Calculated properties

Formula & Symmetry & Case & measured & Theory & V$_{PBEsol}$ [Å³ per atom] & PBEsol formation energy [eV per atom] \\
\hline
TlCuS & P4/nmm & compare: structure & formation enthalpy -88.31 kJ/mol (298 K, EMF of cells with a Cu+ solid electrolyte) & PBEsol & 20.10 & -0.258 \\